First-principles data

We ran GGA-PBEsol on TaGaPb2N4 (space group No. 99) (under an applied pressure of 9 GPa) and found that its mean atomic volume is 13.8 Å³ per atom.

When EuGe2-type barium disilicide is calculated with RPBE, the mean atomic volume is 26.5 Å³ per atom. In experiments on it, the volume is 25.20 Å³/atom (diffraction).

When Mn20V3C6 (space group No. 225) is calculated with GGA-PBE, the magnetic moment is 0.50 μB per atom.

We ran DFT-LDA on a 2D sheet of carbon (C) (remark: without LO-TO splitting) and found that its maximum zone-center phonon frequency (no LO-TO splitting) is 1627 cm⁻¹.

When Ni3PdPt2Fe2 (space group No. 25) is calculated with PET-OMat-S (machine-learned potential), the B0 is 114 GPa.

When Hf4ZrN5 (space group R-3m) (at 5 GPa) is calculated with PW91, the DOS near EF (about ±0.2 eV) is 0.313 states/eV per atom.

When Mo3SnSeTe7 (space group No. 156) is calculated with rev-vdW-DF2, the mean atomic volume is 25.7 Å³ per atom.

We ran GGA-PBE on klockmannite copper monoselenide ((0001) in-plane biaxial strain of +1.5%) and found that its unit-cell edge length a is 4.093 Å, its c is 17.45 Å, its density ρ is 5.609 g/cm^3, its ⟨dNN⟩ is 2.416 Å, its smallest first-neighbour distance of selenium is 2.363 Å and its longest Se–neighbour distance in the first coordination sphere is 2.497 Å. Measurements on unstrained CuSe (P63/mmc) find a density of 5.99 g/cm³ (298 K). Measurements on unstrained CuSe (klockmannite (covellite type), P63/mmc) find a = 3.939, c = 17.25 Å.

We ran BLYP on wurtzite indium(III) antimonide (space group No. 186) (remark: doubtful) and found that its G_VRH is 17.32 GPa, its polycrystalline Young's modulus (Hill) is 43.39 GPa, its elastic stiffness constant C11 is 54.07 GPa, its elastic stiffness constant C12 is 20.68 GPa, its elastic stiffness constant C13 is 12.19 GPa and its elastic stiffness constant C33 is 64.59 GPa. When InSb (F-43m) is measured, the shear modulus is 23 GPa (isotropic average). When InSb (zincblende, F-43m) is measured, the Young's modulus is 61.9 GPa (isotropic polycrystal average).

When GaInNAs (space group No. 156) is calculated with DFT-LDA, the DOS near EF (about ±0.2 eV) is 0.104 states/eV per atom, the G_VRH is 40.46 GPa, the polycrystalline Young's modulus (Hill) is 106.4 GPa, the elastic stiffness constant C11 is 157.1 GPa, the elastic stiffness constant C12 is 73.18 GPa and the elastic stiffness constant C13 is 52.86 GPa.

When demicheleite-(Cl) (BiSCl) (space group Pnma) is calculated with PBE0@PBE, the computed Eg^dir is 3.192 eV. Experimentally, it has a band gap of 1.9 eV (powder).

We ran GGA-PBEsol on GeSi2O6 (space group C2) (+0.5% biaxial strain in the (001) plane) and found that its mean atomic volume is 13.2 Å³ per atom.

We ran HSE06 hybrid DFT on a 2D sheet of MgSn3O4 and found that its computed bandgap energy is 3.51 eV.

We ran GGA-PBEsol on MnSrSbF (space group No. 129) ((001) biaxial strain, ε∥ = +1.5%, ε⊥ = 0) and found that its highest spin moment of any atom is 3.580 μB, its strain-induced change in total energy is 3.137 meV/atom and its average in-plane stress (σxx + σyy)/2 (tensile > 0) is 1.754 GPa.

When ordered AlAs0.5Sb0.5 (space group No. 156) (+1% [1-100] uniaxial strain) is calculated with PBEsol0, the computed Eg^dir is 1.679 eV.

When tin antimonide (SnSb) (space group No. 187) is calculated with GGA-PBE, the density ρ is 7.212 g/cm^3, the ⟨dNN⟩ is 3.359 Å, the unit-cell edge length a is 3.359 Å, the c is 5.666 Å and the average Sn-site bond length (12 nearest neighbors) is 3.396 Å. As measured, SnSb (phase not stated) has a density of 6.94 g/cm³.

When VMgSrO4 (space group No. 107) (under an applied pressure of 10 GPa) is calculated with optB88-vdW, the magnetic moment is 0.12 μB per atom.

We ran r2SCAN meta-GGA on Hf5Te4 (space group No. 87) and found that its ΔHf is -0.72 eV atom⁻¹.

When HgCd2Te3 (space group No. 119) is calculated with r2SCAN meta-GGA (remark: without LO-TO splitting), the maximum zone-center phonon frequency (no LO-TO splitting) is 147 cm⁻¹.

We ran GGA-PBEsol on vacancy-ordered double perovskite Cs2SnCl6 (space group Fm-3m) and found that its ΔHf is -1.62 eV atom⁻¹.

When AlGa2N2Sb (space group No. 156) is calculated with GGA-PBEsol (remark: doubtful: the cell is unstable against strain in DFT), the elastic stiffness constant C11 is 204.1 GPa, the elastic stiffness constant C12 is 91.72 GPa, the elastic stiffness constant C13 is 15.46 GPa, the elastic stiffness constant C33 is 61.00 GPa and the elastic stiffness constant C44 is -33.24 GPa.

We ran HSE06 hybrid DFT on Nb2ZrHfO8 (space group No. 38) and found that its computed bandgap energy is 0.00 eV.

When Hg2AgAu (space group No. 225) is calculated with GGA-PBE, the computed bandgap energy is 0.00 eV.

When AsSbSeTe2 (space group Imm2) is calculated with GGA-PBEsol, the mean atomic volume is 26.6 Å³ per atom.

We ran GGA-PBEsol on Ga5N2As3 (space group No. 44) and found that its mean atomic volume is 17.4 Å³ per atom.

We ran DFT-LDA on In2PAs (space group P-4m2) (remark: without LO-TO splitting) and found that its maximum zone-center phonon frequency (no LO-TO splitting) is 304 cm⁻¹.

When Al2GaScS6 (space group No. 146) is calculated with GGA-PBEsol, the reciprocal of the direction-averaged inverse hole effective mass is 0.922 m0.

When MgSnO2 (space group P4mm) is calculated with HSE06@PBE, the computed bandgap energy is 2.23 eV.

We ran PET-OMat-S (machine-learned potential) on pyrolusite (manganese dioxide) ((001) in-plane biaxial strain of -1.5%) and found that its strain-induced change in total energy is 4.754 meV/atom and its average in-plane stress (σxx + σyy)/2 (tensile > 0) is -5.344 GPa.

When Ag3Cu2NiSn2 (space group Pm) (-0.75% biaxial strain in the (001) plane) is calculated with GGA-PBE, the DOS near EF (about ±0.2 eV) is 0.385 states/eV per atom, the strain-induced change in total energy is 0.738 meV/atom and the average in-plane stress (σxx + σyy)/2 (tensile > 0) is -0.840 GPa.

We ran MACE-MPA-0 (machine-learned potential) on Sn3SSe2 (space group No. 164) (under an applied pressure of 1.5 GPa) and found that its lowest zone-center optical phonon frequency (negative if imaginary) is 54.33 cm⁻¹.

When La3TiO6 (space group P-62m) is calculated with SCAN, the magnetic moment is 0.07 μB per atom.